1. cubic Os2TaGa (Fm-3m, cubic): DFT-PBE compression modulus 270 GPa
2. tetragonal KRu2As2 (I4/mmm, tetragonal): DFT-r2SCAN compression modulus 45 GPa
3. Ge3O4F4 (Pm): r²SCAN+rVV10 compression modulus 49 GPa
4. kesterite CZGeS (I-4, tetragonal): DFT-r2SCAN compression modulus 83 GPa
5. trigonal Zn2BeF6 (P-31m, trigonal): r²SCAN+rVV10 compression modulus 138 GPa
6. hexagonal La2AuZn2Si (P-6m2, hexagonal): DFT-r2SCAN compression modulus 77 GPa
7. cubic NaTl2RhF6 (Fm-3m, cubic): DFT-r2SCAN compression modulus 52 GPa
8. tetragonal FeGa2S4 (iron thiogallate) (I-42m, tetragonal): r²SCAN+rVV10 compression modulus 52 GPa
9. BeO (P42/mnm): DFT-PBE compression modulus 197 GPa [lab value: BeO (P63mc): bulk modulus 220 GPa (room temperature or extrapolated to static limit)]
10. HfTaC2 (R-3m): DFT-PBE compression modulus 280 GPa
11. hexagonal osmium diboride: DFT-r2SCAN compression modulus 339 GPa [lab value: OsB2 (Pmmn): bulk modulus 365 GPa (X-ray diffraction under pressure)]
12. TaVW2 (F-43m): DFT-r2SCAN compression modulus 257 GPa
13. NaClO4 (I-42m): DFT-r2SCAN compression modulus 27 GPa
14. CoNiSi (P-62m): DFT-PBE compression modulus 218 GPa
15. orthorhombic CeW2B6 (Immm, orthorhombic): DFT-r2SCAN compression modulus 261 GPa
16. tetragonal Ti6Ru9Sn4 (I-4, tetragonal): DFT-r2SCAN compression modulus 204 GPa
17. cubic La3ZnBr3 (Pm-3m, cubic): DFT-r2SCAN compression modulus 45 GPa
18. elpasolite Rb2NaAlF6: DFT-r2SCAN compression modulus 50 GPa
19. CsNaLa2O4 (P21/m): r²SCAN+rVV10 compression modulus 68 GPa
20. hexagonal LiTi2B6 (P6/mmm, hexagonal): DFT-PBE compression modulus 207 GPa
21. rhombohedral RbNbN2 (R-3m, rhombohedral): DFT-PBE compression modulus 122 GPa
22. tetragonal Pt2TiO6 (P42/mnm, tetragonal), spin-paired calculation: r²SCAN+U compression modulus 256 GPa
23. cubic ZrAu2Zn (Fm-3m, cubic): DFT-PBE compression modulus 132 GPa
24. tetragonal Li5Yb2BiSb2 (I4mm, tetragonal): r²SCAN+rVV10 compression modulus 38 GPa
25. hexagonal ScTaN2 (P63/mmc, hexagonal): DFT-PBE compression modulus 274 GPa
26. rhombohedral ScUHf2N4 (R3m, rhombohedral): DFT-r2SCAN compression modulus 231 GPa
27. hexagonal LiIr (P-6m2, hexagonal): DFT-PBE compression modulus 146 GPa
28. NaSi2As2 (C2/m): DFT-r2SCAN compression modulus 45 GPa
29. tetragonal BaPb2BrF5 (P4/nmm, tetragonal): DFT-r2SCAN compression modulus 42 GPa
30. LaMgPd (P-62m): DFT-PBE compression modulus 60 GPa
31. orthorhombic EuAuIn4 (Cmcm, orthorhombic): DFT-r2SCAN compression modulus 57 GPa
32. rhombohedral Dy4Ir7Sn6 (R-3m, rhombohedral): DFT-r2SCAN compression modulus 134 GPa